OsSbTe (P2_1/c)
functional: HSE06
calculated band gap: 1.45 eV

Rb2Hg3S4 (Ibam)
functional: HSE06
calculated band gap: 2.73 eV

MoMnB2 (Pmc2_1)
functional: r2SCAN
calculated band gap: 0.00 eV

SnCl2 (I-4)
functional: r2SCAN+rVV10
calculated band gap: 3.59 eV
experiment: SnCl2 (Pnma): band gap = 3.9 eV (300 K, diffuse reflectance)

SrHgO2 (C2/c)
functional: HSE06
calculated band gap: 4.04 eV

CuZn2GaTe4 (I-4)
functional: HSE06
calculated band gap: 1.54 eV

Sr2LuNbO6 (Fm-3m)
functional: r2SCAN
calculated band gap: 3.40 eV

Cs2PdAs2 (Cmcm)
functional: DD-r2SCANH with spin-orbit coupling
calculated band gap: 1.72 eV

Li3TeI (P21/m)
functional: G0W0 with spin-orbit coupling
calculated band gap: 4.51 eV

AlPO4-34 (R-3)
functional: r2SCAN+rVV10
calculated band gap: 6.42 eV
experiment: AlPO4 (phase not stated): optical gap = 8.1 eV

Rh3SeI7 (P3m1)
functional: HSE06
calculated band gap: 1.36 eV

strontium disulfide (SrS2) (I4/mcm)
functional: DD-r2SCANH with spin-orbit coupling
calculated band gap: 2.97 eV
experiment: SrS2 (C2/c): band gap = 2.47 eV (nanostructure, diffuse reflectance)

CaSnN2 (P6_3/mmc)
functional: r2SCAN
calculated band gap: 1.98 eV
experiment: CaSnN2 (R-3m): band gap = 2.3 eV (UV-vis diffuse reflectance)

orthorhombic manganese germanium nitride
functional: r2SCAN
calculated band gap: 1.63 eV
experiment: band gap = 2.5 eV (powder, diffuse reflectance)

Li2SrSb2 (P4/nmm)
functional: HSE06
calculated band gap: 0.00 eV

Pb2MgF6 (P2_1)
functional: HSE06
calculated band gap: 6.23 eV

SmBiPo (Pnma)
functional: r2SCAN+rVV10
remark: 4f levels left out
calculated band gap: 0.32 eV

LuBiSe3 (R3m)
functional: HSE06
calculated band gap: 1.45 eV

bismuth(I) bromide (BiBr) (C2/m)
functional: HSE06
calculated band gap: 1.16 eV

RbLiSb2O6 (R-3)
functional: r2SCAN+rVV10
calculated band gap: 3.60 eV

YPtCl7 (R3)
functional: HSE06
calculated band gap: 2.76 eV

monoclinic ferroelectric tin hexathiohypodiphosphate
functional: HSE06
calculated band gap: 2.58 eV

Si2O3Cl2 (P321)
functional: r2SCAN+rVV10
calculated band gap: 6.40 eV

lanthanum(III) iodide (LaI3) (Cmcm)
functional: HSE06
calculated band gap: 2.85 eV
experiment: band gap = 3.3 eV

spinel magnesium scandium selenide (Fd-3m)
functional: HSE06
calculated band gap: 2.03 eV
experiment: band gap = 2.3 eV (powder, optical absorption)

La2PdPtBi2 (I-42d)
functional: HSE06 with spin-orbit coupling
calculated band gap: 0.11 eV

α-hafnium nitride bromide
functional: HSE06
calculated band gap: 3.23 eV

RaBaPo2 (R-3m)
functional: r2SCAN
calculated band gap: 1.95 eV

chromium(III) oxide chloride (CrOCl) (Pmmn)
functional: HSE06
calculated band gap: 3.31 eV
experiment: band gap = 3.2 eV

Mg5Al2O8 (R3m)
functional: r2SCANh
calculated band gap: 6.07 eV

β-sodium vanadium trioxide
functional: HSE06
calculated band gap: 4.69 eV
experiment: NaVO3 (C2/c): band gap = 3.1 eV (powder, 295 K, diffuse reflectance)

K2MnAuF8 (C2/m)
functional: HSE06+D3
calculated band gap: 4.19 eV